Calculated properties

Co2AgCu2Al5 [Cm] by HSE => calculated band gap 0.00 eV
CaGa2Sn [Pnma], (001) surface, 11.3 Å film by HSE (remark: doubtful) => density of electronic states g(E) within roughly 0.2 eV on either side of the Fermi level 0.335 states/eV per atom
CoPt [P4/nmm] by r²SCAN => volume 13.2 Å³/atom; vs experiment: CoPt (P4/mmm): volume = 13.34 Å³/atom (diffraction)
Ga<sub>8</sub>S<sub>2</sub>Se<sub>5</sub>Te [P3m1], neutral Ga vacancy (V<sub>Ga</sub>) (site 5 of 8), 48-atom cell, chemical potentials of the pure elements by r²SCAN+rVV10 (remark: doubtful: it includes the strain energy of another functional's geometry) => defect formation enthalpy ΔH<sub>f</sub> 2.54 eV